Computed values

Q: What does PET-OMat-S (machine-learned potential) give for WSeO6 [P4/mmm] (remark: without LO-TO splitting)?
A: The ω_max(Γ) is 815 cm-1.

Task: estimate the MACE-MPA-0 (machine-learned potential) result for Ta4PtAl11 [C222] (remark: without LO-TO splitting).
Answer: ω_max(Γ) 381 cm-1

Task: estimate the r2SCAN result for AlBP2 [P3m1] (on the lattice of GaBP2) (remark: without LO-TO splitting).
Answer: ω_max(Γ) 716 cm-1

Q: What does PET-OMat-S+D3(BJ) (machine-learned potential) give for In5GaP6 [P3m1] (remark: without LO-TO splitting)?
A: The ω_max(Γ) is 357 cm-1.

Q: What does PET-MAD-S 1.6 (machine-learned potential) give for TaWSi₄ [Cmmm] (-1.5% uniaxial strain along [001]) (remark: without LO-TO splitting)?
A: The ω_max(Γ) is 388 cm-1.

Q: What does r2SCAN give for Heusler TiCo2Sn [Fm-3m] (remark: without LO-TO splitting)?
A: The ω_max(Γ) is 234 cm-1.

Task: estimate the r2SCAN result for CsCl-type CsBr [Pm-3m] (at 6 GPa) (remark: without LO-TO splitting).
Answer: ω_max(Γ) 117 cm-1
As measured, CsBr (Pm-3m) at ambient pressure has a highest zone-centre phonon of 76.39 cm⁻¹ (measured phonon dispersion).

Task: estimate the SevenNet-0 (machine-learned potential) result for a two-dimensional (2D) nanosheet of PdBr₂ (palladous bromide) (on the lattice of NiBr2) (remark: without LO-TO splitting).
Answer: ω_max(Γ) 123 cm-1

Task: estimate the MACE-MPA-0 (machine-learned potential) result for cubic perovskite CaVO₃ (remark: without LO-TO splitting).
Answer: ω_max(Γ) 547 cm-1

Task: estimate the PET-OMat-S (machine-learned potential) result for MnCo4Ni3 [P-4m2] (remark: without LO-TO splitting).
Answer: ω_max(Γ) 270 cm-1

Task: estimate the PBEsol result for CuAu-ordered AlGaN₂ (remark: without LO-TO splitting).
Answer: ω_max(Γ) 686 cm-1

Q: What does PET-OMat-S+D3(BJ) (machine-learned potential) give for cubic aluminum monophosphide (+2.4% uniaxial strain along [110]) (remark: without LO-TO splitting)?
A: The ω_max(Γ) is 440 cm-1.
In experiments on unstrained AlP (F-43m), the zone-centre TO phonon is 54.6 meV (300 K).

Q: What does PET-OMat-S (machine-learned potential) give for In2AlAs3 [I-4m2] (remark: without LO-TO splitting)?
A: The ω_max(Γ) is 332 cm-1.

Q: What does PBEsol give for CsF [Pm-3m] (on the lattice of TlF) (remark: without LO-TO splitting)?
A: The ω_max(Γ) is 187 cm-1.
In experiments on CsF (Fm-3m), the highest zone-centre phonon is 127 cm⁻¹ (film, far-infrared transmission).

Q: What does PET-OMat-S (machine-learned potential) give for WMoN₂ [P-3m1] (remark: without LO-TO splitting)?
A: The ω_max(Γ) is 565 cm-1.

Task: estimate the PBE result for wurtzite aluminium antimonide (remark: without LO-TO splitting).
Answer: ω_max(Γ) 311 cm-1
Experiment gives AlSb (F-43m) a highest zone-centre phonon of 319 cm⁻¹ (infrared reststrahlen reflectivity).

Task: estimate the PBEsol result for zinc-blende GaN [F-43m] (at 8 GPa) (remark: without LO-TO splitting).
Answer: ω_max(Γ) 565 cm-1
Experiment gives GaN (F-43m) at ambient pressure a highest zone-centre phonon of 552 cm⁻¹.

Q: What does r2SCAN give for B2 titanium monoaluminide [Pm-3m] (remark: without LO-TO splitting)?
A: The ω_max(Γ) is 330 cm-1.

Q: What does PET-OMat-S (machine-learned potential) give for Mn₄InAlC₂ [P-6m2] (remark: without LO-TO splitting)?
A: The ω_max(Γ) is 614 cm-1.

Q: What does PET-OMAD-S (machine-learned potential) give for LuGaO₃ [P6₃/mmc] (-0.5% biaxial strain in the (0001) plane) (remark: without LO-TO splitting)?
A: The ω_max(Γ) is 630 cm-1.

Task: estimate the PET-OMat-S (machine-learned potential) result for NbW3C2N2 [Pmm2] (remark: without LO-TO splitting).
Answer: ω_max(Γ) 715 cm-1

Task: estimate the PET-OMat-S (machine-learned potential) result for In2Al3As2Sb3 [Cm] (remark: without LO-TO splitting).
Answer: ω_max(Γ) 319 cm-1

Task: estimate the PET-OMat-S (machine-learned potential) result for CuBiTe₂ [R3m] (remark: without LO-TO splitting).
Answer: ω_max(Γ) 170 cm-1

Q: What does optB86b-vdW give for hexagonal diamond Si [P63/mmc] (remark: without LO-TO splitting)?
A: The ω_max(Γ) is 502 cm-1.
In experiments on it, the highest zone-centre phonon is 516 cm⁻¹ (4-layer polytype, powder, Raman at room temperature).